{"compound": "TaIrAl", "space_group": "P-62m, hexagonal", "method": "DFT (r2SCAN)", "unit-cell parameter a [Å]": 7.431, "lattice constant c [Å]": 2.922, "mass per unit volume [g cm⁻³]": 14.27, "mean NN distance [Å]": 2.664}
{"compound": "YPb2", "space_group": "Cmcm", "method": "DFT (r2SCAN)", "unit-cell parameter a [Å]": 4.522, "unit cell dimension b [Å]": 16.82, "lattice constant c [Å]": 4.496, "mass per unit volume [g cm⁻³]": 9.776, "mean NN distance [Å]": 3.193, "shortest center-to-vertex distance in the Y coordination polyhedron [Å]": 3.231, "experimental value": "a = 4.55, b = 16.46, c = 4.45 Å (diffraction, on the paper's own axes)"}